Calculated properties

Li7N2Cl (space group Cm)
functional: r2SCANh
net magnetization: 0.0 μB/atom

VLi3O4 (space group I-42m, no. 121)
functional: PBE
formation energy per atom: -2.4 eV atom⁻¹

LaN (space group Fm-3m)
functional: r2SCAN+rVV10
density: 6.86 g/cm^3
cohesive energy: 6.10 eV atom⁻¹
measured: LaN (cubic, Fm-3m): density 6.73 g/cm³ (298 K)

Fe3(HPO4)2(OH)5·2H2O (space group P1, no. 1)
functional: r2SCAN+U+rVV10
maximum local magnetic moment: 4.01 μB
saturation magnetization: 0.00 T
FM stabilisation energy against the most favourable competing order: -77 meV per magnetic atom

ZnCaOSe (space group P6_3mc, no. 186)
functional: r²SCAN
density: 4.45 g/cm^3
ΔE vs. competing phases: 24 meV per atom
cohesive energy: 4.24 eV atom⁻¹

NaLi3SiS4 (space group Cc)
functional: r2SCANh
net magnetization: 0.0 μB/atom

CdBe2Ni2 (space group I4/mmm, no. 139), spin polarisation off
functional: r²SCAN
bulk elastic modulus: 148 GPa

BiCaNa (space group P4/nmm, no. 129)
functional: r2SCAN+rVV10
cell volume per atom: 36 Å³/atom

Au4I3Cl (space group Cmm2, no. 35)
functional: rev-vdW-DF2
net magnetization: 0.0 μB/atom

full-Heusler MnRh2Si
functional: PBE
density: 8.96 g/cm^3
ΔE vs. competing phases: 12 meV per atom
cohesive energy: 5.54 eV atom⁻¹
total density of states (TDOS) at EF: 0.54 per eV per atom

SbAsTe2I2 (space group C2/m, no. 12)
functional: HSE06
calculated band gap Eg: 1.1 eV

BeNi3Si4 (space group R-3m, no. 166)
functional: r²SCAN
formation energy per atom: -0.4 eV atom⁻¹

Mo2W2K3O12 (space group P4/mmm, no. 123)
functional: r²SCAN
net magnetization: 0.0 μB/atom

Li5NaB2N4 (space group P2/m, no. 10)
functional: derived from the RPA on formation and cohesion (on PBEsol's orbitals)
random-phase approximation (RPA) formation energy E_f normalized per N atom: -2.53 eV

Bi2CeLi (space group P4/nmm, no. 129)
functional: r²SCAN
maximum local magnetic moment: 1.00 μB
spin polarization ratio at the Fermi energy (absolute value): 0.0 %

cubic Li2S
functional: r²SCAN
density: 1.66 g/cm^3
ΔE vs. competing phases: -789 meV per atom
cohesive energy: 3.55 eV atom⁻¹
measured: density 1.66 g/cm³, cohesive energy 250.8 kcal/mol (antifluorite)

IrBaO3 (space group Pnma, no. 62)
functional: PBE
calculated band gap Eg: 0.0 eV
measured: IrBaO3 (9R, C2/m): optical gap 0.15 eV (single crystal, approximate, gap opening below the 180 K magnetic transition)

LaICl3 (space group P2_1/m, no. 11)
functional: r²SCAN
high-frequency dielectric constant ε∞ (r2SCAN): 3.74

LiMgN (space group I-4)
functional: r²SCAN
density: 2.43 g/cm^3
ΔE vs. competing phases: 23 meV per atom
cohesive energy: 3.45 eV atom⁻¹
measured: LiMgN (antifluorite type): density 2.41 g/cm³

NaCuF4 (space group P-3)
functional: r²SCAN
calculated band gap Eg: 1.1 eV

VRhO4 (space group P2_1, no. 4), gap: HSE06, wavelength: 589, thickness: 500
functional: r²SCAN
calculated Kane energy at the minimum direct band gap: 0.08 eV

MgK2SiS4 (space group C2, no. 5)
functional: HSE06
calculated band gap Eg: 4.3 eV

pyrite-type NiSe2 (space group Pa-3)
functional: r²SCAN
density: 6.55 g/cm^3
cohesive energy: 3.56 eV atom⁻¹
measured: density 6.7948 g/cm³ (300 K)

CoMn3ThB (space group P6/mmm, no. 191)
functional: r²SCAN
cell volume per atom: 15 Å³/atom

N2S5O4Cl4 (space group C2, no. 5)
functional: r2SCAN+D4
calculated band gap Eg: 1.6 eV

WMnCa2O6 (space group R3, no. 146)
functional: r2SCANh
energy gap at the r²SCANh level: 2.85 eV
ΔEg (smallest vertical gap minus band gap, r²SCANh): 0.05 eV

ZnLiPS4 (space group I-4, no. 82)
functional: r²SCAN
cell volume per atom: 21 Å³/atom
measured: volume 20.96 Å³/atom (diffraction)

KAu (space group P63/mmc)
functional: BEEF-vdW
cell volume per atom: 37 Å³/atom

defect chalcopyrite In2ZnSe4
functional: HSE06
calculated min. direct gap: 1.95 eV
measured: smallest direct gap 1.82 eV (thiogallate, 300 K, optical)

SnCs6I2 (space group Fm-3m, no. 225)
functional: PBE
cell volume per atom: 74 Å³/atom

Cr2Sr7O11 (space group I4/mmm, no. 139)
functional: r2SCAN+U
net magnetization: 0.0 μB/atom

CrNaSe2 (space group R-3m, no. 166)
functional: r²SCAN
net magnetization: 0.8 μB/atom
measured: saturation moment per atom 0.75 μB (single crystal, in a saturating field, 2 K, SQUID magnetometry)